HSE06 run on monoclinic Ga2Se3 finished: calculated smallest direct gap = 2.099 eV; vs experimental value: band gap = 1.98 eV (β, 300 K, electrical)
HISS+SOC run on InAl3SbAs3 [P3m1, #156], on the lattice of GaAl3SbAs3 finished: calculated smallest direct gap = 1.372 eV
HSE06 run on ordered CaS0.8Se0.2 [I4/mmm, #139] finished: calculated smallest direct gap = 3.333 eV
rSCAN run on ordered Cs0.5Rb1.5Se [P-4m2, #115] finished: calculated smallest direct gap = 2.096 eV
WC run on monoclinic BaPbO3 [C2/m], on the lattice of SrPbO3 finished: calculated smallest direct gap = 1.321 eV
WC run on ordered Si0.4375Ge0.5625 [P3m1, #156], +0.8% uniaxial strain along [0001] (remark: doubtful: the gap is so narrow that the bands may be crossed or inverted) finished: calculated smallest direct gap = 0.234 eV
HLE17 run on PCl3 [P63, #173], at 0.5 GPa finished: calculated smallest direct gap = 4.863 eV
r2SCAN run on Cd2Sn3O8 [C2/m, #12] finished: calculated smallest direct gap = 1.875 eV
PBEsol+D3(BJ) run on BaS3 [Aea2], -2.4% uniaxial strain along [010] finished: calculated smallest direct gap = 0.971 eV; vs experimental value: BaS3 (P-421m): optical gap = 2.6 eV (give or take 0.1, at room temperature, from a Tauc plot of transmittance, on a polycrystalline film)
HSE06 run on ordered Sc0.5Al0.5N [C2/m, #12] finished: calculated smallest direct gap = 2.839 eV
GW (G0W0@HSE06) run on Ga5P2As2Sb [R3m, #160] finished: calculated smallest direct gap = 0.949 eV
HISS run on Sr2Bi2O2Te3 [C2/m] finished: calculated smallest direct gap = 1.796 eV
LDA run on CsBe4P3 [P4/mmm, #123] finished: calculated smallest direct gap = 0.714 eV
GW (G0W0@r²SCAN) run on SrCaAgSb [F-43m, #216] finished: calculated smallest direct gap = 0.236 eV
r2SCAN run on LaAsO3 [R3m] finished: calculated smallest direct gap = 4.603 eV
PBEsol run on ordered Mo0.25W0.75O3 [Pm, #6], +1.6% biaxial strain in the (001) plane, other dimensions held (remark: doubtful: two programs disagree under PBEsol) finished: calculated smallest direct gap = 0.964 eV
HSE06 run on BeZnTe2 [P-4m2, #115], -0.8% uniaxial strain along [110] finished: calculated smallest direct gap = 2.816 eV
RS-DDH run on Li2PbS3 [Imm2, #44], on the lattice of Li2SnS3 finished: calculated smallest direct gap = 2.218 eV
rSCAN run on Cd3Se2Te [P3m1, #156], +1.5% biaxial strain in the (0001) plane finished: calculated smallest direct gap = 0.572 eV
HSE06 run on ZnInGaSe3Te [P1, #1] finished: calculated smallest direct gap = 1.946 eV
PBEsol run on pyrochlore Lu2Ti2O7, at 3 GPa finished: calculated smallest direct gap = 2.623 eV
r2SCAN run on Ba3MoO6 [C2/m, #12] finished: calculated smallest direct gap = 2.759 eV
r2SCAN run on HgCdC4N4S4 [I-4, #82], +3% uniaxial strain along [100] finished: calculated smallest direct gap = 2.901 eV; vs experimental value: unstrained HgCdC4N4S4 (I-4): band gap = 3.27 eV
HSE06 run on In3Al2P2Sb3 [R3m, #160] finished: calculated smallest direct gap = 0.327 eV